Calculated properties

Formula & Space group & System & Theory & Remark & Result & observed \\
\hline
GeSe & Imm2 & (010) surface, 15.8 Å film & optB88-vdW & - & valence band maximum below the vacuum level 5.3 eV & GeSe (orthorhombic (GeS-type, Pnma)): ionisation energy = 5.47 eV (photoemission) \\
Cs2Br2ClF3 & P3m1 & - & r²SCAN & - & formation energy per atom -1.8 eV per atom & - \\
Ti₂Pt₉Ge & P4/mmm, #123 & neutral Oᵢ defect, supercell of 24 atoms & r²SCAN & - & maximum atomic displacement in the host lattice 0.500 angstrom & - \\
Sc₄PdZnAl₂ & R3̄m, #166 & - & r²SCAN & - & N(E) within ~0.4 eV of EF 0.591 states/eV per atom & - \\
SnSTe & I41md & I substituting for Te, 1 in 8 & HSE06 & - & N(E) within ~0.4 eV of EF 0.209 states/eV per atom & - \\
Mg₂GaBiO₆ & R3, #146 & neutral V_Bi defect, supercell of 40 atoms & HSE06 & - & calculated largest Eg near the Fermi energy 1.292 eV; calculated E_LUMO − E_HOMO 0.515 eV; total spin magnetic moment of the cell 5 μ_B; largest atomic spin magnetic moment 0.691 μ_B & - \\
C15 NbCr2 & Fd-3m & In substituting for Nb, 1 in 8 & HSE06 & - & ΔE_sub 0.3 eV & - \\
BiMnSe₃ (100) & P2₁/m, #11 & 12.0 Å thick film & mBEEF & - & vacuum work function 5.1 eV & - \\
Lu₂ZnO₄ & C2/m, #12 & neutral V_O defect (site 3 of 4), supercell of 28 atoms & HSE06 & - & calculated largest Eg near the Fermi energy 3.162 eV; calculated E_LUMO − E_HOMO 3.162 eV & - \\
Be₆Hg₂Mg₃ZnTe₁₂ & Cm, #8 & - & HSE06 & - & ρ 5.324 g/cm3; mean nearest-neighbour (NN) spacing 2.542 angstrom; lattice constant a 43.36 angstrom; lattice constant b 4.234 angstrom; c-axis length 7.324 angstrom; β angle of the conventional unit cell 99.69 ° & - \\
La2CoNiO5 & P-1 & - & PBEsol & - & magnetic moment 0.2 Bohr magnetons per atom & - \\
Fe₃Co & I4/mmm, #139 & - & r2SCAN+rVV10 & - & N(E) within ~0.4 eV of EF 0.442 states/eV per atom; spin polarization near the Fermi level -41.03 %; largest atomic spin magnetic moment 2.871 μ_B & - \\
MgSc2Si2 & P4/mbm & - & SCAN+rVV10 & - & N(E) within ~0.4 eV of EF 0.352 states/eV per atom & - \\
LaCuO3 & R-3c & Re substituting for Cu, 1 in 8 & r2SCAN+SOC & - & N(E) within ~0.4 eV of EF 0.196 states/eV per atom & - \\
Ta2W3Mo2 & R-3m & (10-11) surface, 11.4 Å film & MS1 & doubtful: it includes the strain energy of another functional's geometry & surface energy γ 3.5 J/m^2 & - \\
ScPd & Pm-3m & neutral Pd vacancy, 32-atom cell, Sc-rich & r²SCAN & - & formation energy 0.3 eV & - \\
Ag₂HgSiSe₂Te₂ & C2, #5 & Au_Hg defect, 1-in-4 replacement & optPBE-vdW & - & calculated E_LUMO − E_HOMO 0.000 eV & - \\
Co₃Si (010) & Cmcm, #63 & 11.0 Å thick film & PET-OMat-S (machine-learned potential) & - & surface energy γ 2.4 J/m^2 & - \\
PbOsO3 & I41/amd & - & PBEsol & - & N(E) within ~0.4 eV of EF 0.553 states/eV per atom & - \\
HfTeHI & R3m, #160 & neutral V_I defect, supercell of 28 atoms & TASK & - & calculated largest Eg near the Fermi energy 0.853 eV; calculated E_LUMO − E_HOMO 0.138 eV & - \\
Mg₂InCr₃S₈ & R3̄m, #166 & P_S defect (next to 3 Cr and 1 Mg), 1-in-16 replacement & r²SCAN & not the ground state & ΔE_sub 2.6 eV & - \\
Al₄HfZr₂C₆ (0001) & R3̄m, #166 & 16.3 Å thick film & PBEsol & - & surface energy γ 1.2 J/m^2 & - \\
AuO & C2/c & (001) surface, 7.7 Å film & r²SCAN & - & N(E) within ~0.2 eV of EF 0.738 states/eV per atom & - \\
Ga₈P₅As₃ & P1, #1 & neutral V_Ga defect (site 1 of 8), supercell of 32 atoms & HSE06 & - & calculated largest Eg near the Fermi energy 1.692 eV; calculated E_LUMO − E_HOMO 0.000 eV & - \\
Lu₂TaNbO₈ & P2, #3 & neutral V_Lu defect (site 2 of 2), supercell of 24 atoms & r²SCAN & - & total spin magnetic moment of the cell 3 μ_B; largest atomic spin magnetic moment 0.510 μ_B & - \\
NbW3S4Se4 & P-6m2 & - & GFN1-xTB (tight binding) & doubtful: it relaxed to a cell whose proportions differ from the given one's by over 8% & N(E) within ~0.4 eV of EF 0.380 states/eV per atom & - \\
ScTi5Co6 & Immm & (001) surface, 12.6 Å film & PBEsol & - & surface energy γ 2.2 J/m^2 & - \\
Nb₃Mn₈Si & P3m1, #156 & neutral V_Nb defect (next to 12 Mn and 4 Nb), supercell of 36 atoms & r²SCAN & doubtful & N(E) within ~0.4 eV of EF 0.927 states/eV per atom; spin polarization near the Fermi level -12.16 %; total spin magnetic moment of the cell 22.16 μ_B; largest atomic spin magnetic moment 2.851 μ_B & - \\
W₂B & I4/mcm, #140 & Nb_W defect, 1-in-16 replacement & r²SCAN & - & ΔE_sub -0.5 eV & - \\
Ti₂Ge & I4/mcm, #140 & - & PBEsol & - & N(E) within ~0.4 eV of EF 0.687 states/eV per atom & - \\
CuCo2Sn2 & Pmma & - & LDA & doubtful: it includes the strain energy of another functional's geometry & formation energy per atom -0.2 eV per atom & - \\
L12 FePd₃ & - & Si_Pd defect, 1-in-24 replacement & r²SCAN & - & largest atomic spin magnetic moment 3.497 μ_B & - \\